Simulation summary

[an optimally tuned hybrid with spin-orbit coupling] rhombohedral potassium lanthanum telluride KLaTe2 (R-3m): calculated band gap = 2.45 eV
[HSE06 hybrid DFT] 3R-CuGaO2: calculated band gap = 2.45 eV; vs measured: band gap = 2.55 eV (powder, optical absorption)
[r2SCAN+rVV10] orthorhombic thallium chloride TlCl3 (Pnnm), (101) face: surface energy = 0.25 J/m²
[r2SCAN meta-GGA] orthorhombic calcium cadmium fluoride Ca2CdF6 (Immm): electronic permittivity by r2SCAN = 2.33
[r2SCAN+rVV10] monoclinic CaLaTeI3 (P2_1/m), (102) face (remark: perhaps lowered by a distortion): surface energy = 0.19 J/m²
[r2SCAN+rVV10] tetragonal potassium magnesium phosphide KMgP (P4/nmm): energy above competing phases = -172 meV/atom
[our DFT code (PBEsol)] HfO2: monoclinic HfO2 with 1 O and 1 H added, in charge state +1, structure 1b0464: energy from the start = -0.10 eV
[VASP (PBE)] 1 µm GaP region doped to a level of 3 × 10¹⁶ per cm³ (remark: an upper limit): log10 of the tunnelling current at breakdown = -20 A/cm²
[r2SCAN+rVV10] tetragonal copper titanium sulfide Cu4TiS4 (I-42m): volume = 16.9 Å³ per atom
[Quantum ESPRESSO (PBE, equivalent core)] H3CO–Si–CH2–Si(O)–Br surface dimer under +1% strain: Si 2p shift of the left atom = 1.01 eV, Si 2p shift of the right atom = 1.56 eV
[vdW-DF3-opt2] monoclinic NaAs4O6Cl (Cm): density = 3.66 g/cm³, energy above competing phases = 36 meV/atom
[HSE06 hybrid DFT] trigonal Si2O3Cl2 (P321): calculated least direct gap = 7.26 eV
[r2SCAN meta-GGA] monoclinic NaTeF5 (Cm): density = 3.81 g/cm³, cohesive energy = 3.61 eV/atom
[r2SCAN meta-GGA] tetragonal BaPt2Al2 intermetallic (I4/mmm): density = 8.90 g/cm³, cohesive energy = 5.11 eV/atom, states at Fermi level = 0.41 per eV per atom
[r2SCAN meta-GGA] cubic cobalt nickel phosphide CoNiP (F-43m): largest atomic moment = 0.75 μB, magnetisation = 0.00 T, size of the spin polarisation at Fermi level = 0.0 %, lead of parallel spins over the best other order = -19 meV per magnetic atom
[HSE06+D3] monoclinic Pb2LaO3I (P2_1/m): volume = 21.4 Å³ per atom